Computed values

When a (0 2 1)-oriented surface of intermetallic ZrPd₂Zn (space group Pmmn) is calculated with r²SCAN, the γ_surf is 1.70 J m⁻².
When AuSn2 (space group Pa-3) is calculated with r2SCAN+rVV10, the formation energy is -0.07 eV atom⁻¹. As measured, AuSn2 (Pbca) has a formation enthalpy of -42.61 kJ/mol (solution calorimetry).
When the (10-3) surface of Ti6BN3 (space group P21/m) (slab: large) is calculated with r²SCAN, the r²SCAN adsorption energy of Cl is -3.44 eV, the ΔE_OH* (r2SCAN) is -3.09 eV and the E_ads(Cl) − E_ads(OH) (r²SCAN) is -0.343 eV.
We ran G₀W₀@r2SCAN on CaLu2S4 (space group Pnma) (start: r²SCAN) and found that its minimum direct band gap Eg (G0W0 on r2SCAN) is 3.09 eV and its ΔEg (direct minus fundamental, G0W0 from r²SCAN) is 0.00 eV.